| formula | symmetry | case | measured | method | V/N [A^3/atom] |
|---|---|---|---|---|---|
| NbTi3P2 | I4mm | - | - | PET-OMat-S (machine-learned potential) | 15.0 |
| intermetallic NbIr$_{2}$Co | P4/mmm | - | - | DFT-LDA | 13.5 |
| lead tin sulfide (Pb$_{3}$SnS$_{4}$) | P4/mmm | Pm$\bar{3}$m-ordered | - | DFT (PBEsol) | 25.2 |
| intermetallic WIr$_{4}$Ag$_{3}$ | I4/mmm | - | - | DFT (PBEsol) | 15.1 |
| BaPtSi3 | I4mm | -1.5% biaxial strain in the (001) plane | - | PET-OMAD-S (machine-learned potential) | 18.9 |
| La2ScInO6 | P21/c | at 9 GPa | - | PET-OMAD-S (machine-learned potential) | 13.0 |
| intermetallic TiNbCo$_{4}$ | F$\bar{4}$3m | - | - | vdW-DF2 | 13.1 |
| titanium tin platinum sulfide (TiSnPtS$_{6}$) | P3m1 | - | - | r2SCAN+rVV10 | 20.5 |
| tetragonal Mo$_{2}$B | - | - | volume 12.15 Å³/atom (diffraction) | r2SCAN meta-GGA | 12.2 |
| platinum germanide (Pt$_{3}$Ge) | I4/mcm | under 3 GPa | - | MACE-MPA-0 (machine-learned potential) | 15.3 |
| intermetallic TaNb$_{11}$ | Immm | (010) biaxial strain, ε = +1% | - | MACE-MPA-0 (machine-learned potential) | 18.4 |
| calcium hafnium oxide (Ca$_{4}$Hf$_{3}$O$_{10}$) | I4/mmm | - | - | SevenNet-0 (machine-learned potential) | 14.1 |
| Mo3ReSe4Te4 | Pm | -0.5% uniaxial strain along [010] | - | rev-vdW-DF2 | 22.7 |
| A15 V$_{3}$Pt | Pm$\bar{3}$n | -1% [111] uniaxial strain | unstrained V3Pt (Pm-3n): volume 13.89 Å³/atom (diffraction) | r2SCAN meta-GGA | 13.7 |
| B1 MgTe | - | - | MgTe (P63mc): volume 33.00 Å³/atom (diffraction) | r2SCAN meta-GGA | 26.2 |
| intermetallic Co$_{5}$Pd$_{4}$Ni | P3m1 | - | - | PET-OMat-S (machine-learned potential) | 12.9 |